First-principles data

* HgGaAlO4 (space group R3m): MACE-MPA-0 (machine-learned potential) lowest optical phonon frequency at Γ (imaginary shown as negative) 43.71 1/cm
* Na2BrCl (space group P4/mmm), (110) surface, 14.4 Å film: PBE+D3 ionisation energy 6.7 eV
* strontium hafnium tin oxide (Sr₂HfSnO₆) (space group I4/m, no. 87), (100) slab, 11.5 Å thick film: DFT-PBE computed minimum vertical band gap 2.690 eV
* molybdenum ditelluride, V_Mo× in a sheet, 36-atom supercell: DFT-PBEsol work function Φ 4.5 eV
* Sn₂GeSiO₈ (space group Cmm2, no. 35): DFT-PBEsol computed largest gap near EF 1.461 eV, computed highest occupied to lowest unoccupied eigenvalue gap 1.461 eV
* intermetallic Ni₄FeRu₃ (space group R-3m, no. 166): SevenNet-l3i5 (machine-learned potential) second-order elastic constant C44 63.62 GPa, isotropic Poisson ratio (VRH) 0.355
* ordered In₀.₅Ga₀.₅S (space group R3m, no. 160), sheet, number of layers: 3: PBE+D3(BJ) (remark: doubtful) ionisation energy 5.3 eV
* BiSbSeTe2 (space group C2/m), sheet, 3 layers: PBE+D3 conduction-band effective mass 0.08 m0
* ordered WGe₀.₅Si₁.₅ (space group Cmmm, no. 65), vanadium substitutional on W (next to 10 Si), on 1 of 8 sublattice sites: DFT-PBEsol cell parameter a 6.435 angstrom, length of lattice vector b 15.80 angstrom, c-axis lattice parameter 3.218 angstrom, mean distance between the dopant and its 10 nearest neighbours 2.572 angstrom, change in cell volume per atom -0.745 %
* CdHgSTe (space group R3m, no. 160), Sb_Te, on 1 of 7 sublattice sites: DFT-HSE06 (remark: doubtful) total spin moment per cell 2.996 Bohr magnetons
* intermetallic Ru₂Al₃ (space group I4/mmm, no. 139): DFT-r2SCAN mean density of states in a window of roughly ±0.4 eV centred on EF 0.277 states/eV per atom
* NaCl-type thorium monosulfide, (110) slab, 4.0 Å thick film: SevenNet-0 (machine-learned potential) surface energy γ 1.0 J/m2
* Cs₂Au₂Br₃Cl₃ (space group Fmm2, no. 42), (110) slab, 4.0 Å thick film: HSE06@PBE (remark: doubtful: the k-mesh, or the interpolation on it, may be too coarse) computed minimum vertical band gap 2.295 eV
* intermetallic WMo₂ (space group Fmmm, no. 69), (001) slab, 6.7 Å thick film: optB88-vdW work function Φ 4.9 eV
* B19 WIr (space group Pmma, no. 51): DFT-PBE mean atomic volume 15 Å³ per atom [experimental value: volume 14.78 Å³/atom (diffraction)]
* Ti2SiGe (space group Pm), neutral Si vacancy (site 4 of 4), 32-atom cell, from the pure elements: MACE-MPA-0 (machine-learned potential) (remark: doubtful) defect formation enthalpy ΔHf 1.8 eV
* fcc Ir (space group Fm-3m), neutral Ir vacancy, 36-atom cell: DFT-r2SCAN average outward relaxation of the first-neighbor shell around the defect -0.032 angstrom, displacement d_max of the most displaced host atom 0.034 angstrom
* ordered Sc₀.₈In₀.₂N (space group C2/m, no. 12), (100) slab, 13.8 Å thick film: r²SCAN+D3(BJ) work function Φ 3.3 eV
* mercury telluride, (110) film, thickness t ≈ 12 Å: HSE06@PBE computed band gap Eg 1.0 eV
* Ta₃CN₂ (space group Ama2, no. 40), (010) slab, 13.6 Å thick film: DFT-PBE mean density of states in a window of roughly ±0.2 eV centred on EF 0.380 states/eV per atom
* wurtzite cadmium telluride, Cl_Te, on 1 of 18 sublattice sites: PET-MAD-S 1.6 (machine-learned potential) substitution energy -0.3 eV
* vanadium niobium carbide (VNbC₂) (space group P-6m2, no. 187), (11-20) slab, 6.1 Å thick film: DFT-PBEsol mean density of states in a window of roughly ±0.2 eV centred on EF 0.673 states/eV per atom
* InCu3O2 (space group P2), (100) surface, 9.1 Å film: DFT-PBEsol mean nearest-neighbour distance 1.901 angstrom, slab thickness d between the centres of the outermost atoms 7.550 angstrom, smallest interatomic separation 1.794 angstrom
* InAlGa2O6 (space group R3): DFT-HSE06 computed band gap Eg 4.1 eV
* zinc-blende CdS (space group F-43m), (110) surface, 4.2 Å film: HSE06@PBE conduction band minimum below the vacuum level 3.7 eV [experimental value: CdS (wurtzite, P63mc): electron affinity 4.73 eV]
* cobalt platinum silicide (CoPtSi₂) (space group Pmn2₁, no. 31), Hᵢ×, 32-atom cell, μi = μi(pure element): DFT-PBE (remark: doubtful: it includes the strain energy of another functional's geometry) defect formation enthalpy ΔHf 0.6 eV
* chromium telluride (Cr₃Te) (space group Fm-3m, no. 225), (110) slab, 4.2 Å thick film: DFT (LDA) mean nearest-neighbour distance 2.202 angstrom, slab thickness d between the centres of the outermost atoms 3.508 angstrom, smallest interatomic separation 2.028 angstrom
* scandium aluminum gallium oxide (ScAl₂GaO₆) (space group R3, no. 146): DFT-PBE (remark: doubtful: it includes the strain energy of another functional's geometry) mixing energy relative to Sc₃GaO₆ and Al₃GaO₆ in the R3 structure 20.61 meV atom⁻¹
* silver bismuth oxide (AgBiO₂) (space group Pmc2₁, no. 26), (110) slab, 10.6 Å thick film: DFT-PBEsol (remark: doubtful: it includes the strain energy of another functional's geometry) surface energy γ 0.5 J/m2
* HgSiN₂ (space group P3m1, no. 156), (11-20) slab, 6.3 Å thick film: DFT (LDA) (remark: doubtful: the cells may differ in a second way, such as a distortion that only some of them made, so their differences needn't come from the stated change) computed band gap Eg 1.8 eV
* calcium hafnium zirconium sulfide (Ca₄HfZr₃S₁₂) (space group Pm, no. 6): DFT-r2SCAN (remark: doubtful: it includes the strain energy of another functional's geometry) mixing energy relative to CaZrS₃ and CaHfS₃ in the Pnma structure 0.097 meV atom⁻¹
* trigonal lithium niobate, (11-20) slab, 10.3 Å thick film: DFT-PBE (remark: doubtful: it includes the strain energy of another functional's geometry) surface energy γ 0.9 J/m2